Simulation summary

* HfMoZr<sub>2</sub>Si<sub>4</sub> [No. 47]: hybrid DFT (HSE06) volume 17 Å³ per atom
* Cu<sub>5</sub>Zn<sub>4</sub>In [No. 123], uniaxial [110] strain of -1.6%: DFT (r2SCAN) volume 13 Å³ per atom
* In<sub>2</sub>Al<sub>4</sub>P<sub>5</sub>Sb [No. 156], (10-10) plane strained biaxially by +1%: DFT (r2SCAN) volume 24 Å³ per atom
* WPd<sub>4</sub> [No. 87]: SevenNet-l3i5 (machine-learned potential) volume 15 Å³ per atom
* rock-salt HgSe [Fm-3m], at 3 GPa: PET-OMat-S (machine-learned potential) volume 23 Å³ per atom [measured: HgSe (F-43m) at ambient pressure: volume 28.15 Å³/atom (diffraction)]
* AuZrP2 [P4/nmm]: DFT (r2SCAN) volume 17 Å³ per atom
* antifluorite Mg<sub>2</sub>Ge, (111) plane strained biaxially by +2%: vdW-DF2 volume 24 Å³ per atom
* MnCo<sub>5</sub>Tl<sub>6</sub> [No. 65], (001) plane strained biaxially by +1%: hybrid DFT (HSE06) volume 20 Å³ per atom
* SnS<sub>2</sub> [No. 166], external pressure of 2 GPa: r2SCAN+D3(BJ) volume 22 Å³ per atom
* La<sub>2</sub>Cu<sub>2</sub>O<sub>5</sub> [No. 55], (001) plane strained biaxially by +2.4%: MACE-MPA-0 (machine-learned potential) volume 13 Å³ per atom [measured: unstrained La2Cu2O5 (Pbam): volume 12.44 Å³/atom (10 K, diffraction)]
* YSc2AlN4 [C2/m], +2% biaxial strain in the (010) plane: MACE-MPA-0 (machine-learned potential) volume 12 Å³ per atom
* TaP [No. 109], uniaxial [001] strain of -1%: Hartree-Fock+SOC volume 16 Å³ per atom
* MgMnF6 [R-3], at 10 GPa: CHGNet 0.3.0 (machine-learned potential) volume 10 Å³ per atom
* Ti<sub>4</sub>WCo [No. 65]: EAM (force field) volume 16 Å³ per atom
* Mn2IrRh2PtAl2 [P-4m2]: DFT (PBEsol) volume 14 Å³ per atom
* UAsTe [P4/nmm]: DFT (PBEsol) volume 24 Å³ per atom [measured: volume 25.36 Å³/atom (diffraction)]
* Sc<sub>4</sub>PAsSb<sub>2</sub> [No. 10]: DFT (r2SCAN) volume 22 Å³ per atom
* HgSiSe [P3m1], at 1 GPa: rMS-RPBEl volume 22 Å³ per atom
* Ti<sub>4</sub>Ir<sub>2</sub>Si<sub>3</sub>Ge [No. 38]: HSEsol volume 14 Å³ per atom
* V<sub>2</sub>Mn<sub>3</sub>CoPb<sub>2</sub> [No. 160]: optB88-vdW volume 14 Å³ per atom
* RbCuMnTe2 [I-4m2], +2.4% uniaxial strain along [001]: MACE-MPA-0 (machine-learned potential) volume 30 Å³ per atom
* Ti2MoWAg6Al6 [Fmmm]: DFT (r2SCAN) volume 16 Å³ per atom
* C<sub>3</sub>H<sub>9</sub>Br<sub>2</sub>IS [No. 15], external pressure of 2 GPa: DFT (PBEsol) volume 13 Å³ per atom [measured: C3H9Br2IS (C2/c) at ambient pressure: volume 15.46 Å³/atom (293 K, diffraction)]
* ScAgIn<sub>2</sub> [No. 123], 33% unlike-species pairs, P4/mmm ordering: DFT (PBEsol) volume 20 Å³ per atom
* Ba2Pd3Bi3 [Immm]: PET-OMat-S (machine-learned potential) volume 29 Å³ per atom
* Ir5Al6 [Immm]: TM volume 14 Å³ per atom
* K<sub>6</sub>Na<sub>6</sub>BiAs<sub>3</sub> [No. 8]: PET-MAD-S 1.6 (machine-learned potential) volume 32 Å³ per atom
* Sc2SbS [R-3m]: hybrid DFT (HSE06) volume 21 Å³ per atom
* MnIrPt<sub>6</sub> [No. 139]: DFT (PBEsol) volume 15 Å³ per atom
* Mn<sub>4</sub>Co<sub>8</sub>SnPb<sub>3</sub> [No. 221], uniaxial [001] strain of -1.6%: MACE-MPA-0 (machine-learned potential) volume 14 Å³ per atom
* In<sub>2</sub>Al<sub>3</sub>P<sub>5</sub> [No. 160], (0001) plane strained biaxially by -2%: PET-MAD-S 1.6 (machine-learned potential) volume 22 Å³ per atom
* LaAg<sub>5</sub>Se<sub>4</sub> [No. 12]: DFT (PBEsol) volume 23 Å³ per atom